* tetragonal VMoS5 (space group I4mm, #107): vdW-DF-C09 density of states within about 0.2 eV of the Fermi level 0.648 states/eV per atom
* ZrHfSi2 (space group P21/m): GGA-PBEsol density of states within about 0.2 eV of the Fermi level 0.247 states/eV per atom
* VMo3P4 (space group Pmm2): GGA-PBEsol density of states within about 0.2 eV of the Fermi level 0.551 states/eV per atom
* beta-In2Se3 (space group R-3m): PBE+D3(BJ) (remark: doubtful) density of states within about 0.2 eV of the Fermi level 0.099 states/eV per atom
* orthorhombic PtNiSi2 (space group Pmn21, #31), -3.6% equibiaxial strain in (010), other strain components zero: GGA-PBE density of states within about 0.2 eV of the Fermi level 0.267 states/eV per atom, energy relative to the unstrained cell 47.58 meV/atom, mean in-plane stress, positive in tension -16.58 GPa
* hexagonal Hf3Cu4Ge2 (space group P-62m, #189): DFT-LDA density of states within about 0.2 eV of the Fermi level 0.316 states/eV per atom
* cubic SrIr2 (space group Fd-3m, #227): TPSS density of states within about 0.2 eV of the Fermi level 0.966 states/eV per atom
* trigonal WTaSeTe3 (space group P3m1, #156): GGA-PBEsol density of states within about 0.2 eV of the Fermi level 0.633 states/eV per atom
* Sn3GeSi2 (space group Imm2): GGA-PBE (remark: doubtful) density of states within about 0.2 eV of the Fermi level 0.064 states/eV per atom
* rhombohedral CdHfBi2 (space group R-3m, #166): r2SCAN meta-GGA density of states within about 0.2 eV of the Fermi level 0.363 states/eV per atom, mean Fermi velocity 7.928 10⁵ m/s
* rock-salt CrN (space group Fm-3m): DFT-LDA (remark: not the ground state) density of states within about 0.2 eV of the Fermi level 0.867 states/eV per atom, mean Fermi velocity 3.272 10⁵ m/s, spin polarisation near the Fermi level 25.26 %, largest spin moment on one atom 1.437 μB [lab value: ordered moment = 2.4 μB (for Cr, in the orthorhombic phase below the Néel point, by neutron diffraction)]
* tetragonal NaAuZnO2 (space group I4mm, #107), at 7.5 GPa: GGA-PBEsol density of states within about 0.2 eV of the Fermi level 0.134 states/eV per atom
* tetragonal LiCu4PAs2 (space group P4/mmm, #123): optB86b-vdW density of states within about 0.2 eV of the Fermi level 0.508 states/eV per atom
* NiRu3Al3 (space group Cm): rSCAN density of states within about 0.2 eV of the Fermi level 0.636 states/eV per atom
* SnSSe (space group P63mc): PBE+D3(BJ) density of states within about 0.2 eV of the Fermi level 0.383 states/eV per atom
* rhombohedral La2PtGeO6 (space group R-3, #148): PW91 density of states within about 0.2 eV of the Fermi level 0.447 states/eV per atom
* tetragonal BaFe2HfO6 (space group P4/mmm, #123): DFT-LDA density of states within about 0.2 eV of the Fermi level 0.522 states/eV per atom, spin polarisation near the Fermi level -56.80 %, largest spin moment on one atom 1.881 μB
* TiNbRu2 (space group Fm-3m): GGA-PBE (remark: doubtful) density of states within about 0.2 eV of the Fermi level 0.895 states/eV per atom
* tetragonal Ca2BiNbO6 (space group P4/mmm, #123): GGA-PBEsol (remark: doubtful) density of states within about 0.2 eV of the Fermi level 0.143 states/eV per atom
* hexagonal molybdenum monocarbide (space group P63/mmc, #194): DFT-LDA density of states within about 0.2 eV of the Fermi level 0.336 states/eV per atom
* hexagonal dicobalt germanide (space group P63/mmc, #194), at 5 GPa: WC density of states within about 0.2 eV of the Fermi level 1.010 states/eV per atom
* orthorhombic RhCo3 (space group Cmmm, #65), biaxially strained by +0.8% in the (010) plane: GGA-PBE density of states within about 0.2 eV of the Fermi level 1.330 states/eV per atom, spin polarisation near the Fermi level -59.29 %, largest spin moment on one atom 1.854 μB, energy relative to the unstrained cell 1.068 meV/atom, mean in-plane stress, positive in tension 1.924 GPa
* β1-PdZn, +1.6% uniaxial strain parallel to [001]: r2SCAN meta-GGA density of states within about 0.2 eV of the Fermi level 0.203 states/eV per atom, mean Fermi velocity 12.06 10⁵ m/s, energy relative to the unstrained cell 0.699 meV/atom, uniaxial stress, positive in tension 0.986 GPa
* orthorhombic TiTaMo4 (space group Amm2, #38), uniaxial strain ∥ [001]: +2.4%, transverse dimensions constant: GGA-PBE density of states within about 0.2 eV of the Fermi level 0.678 states/eV per atom, energy relative to the unstrained cell 9.387 meV/atom, uniaxial stress, positive in tension 7.383 GPa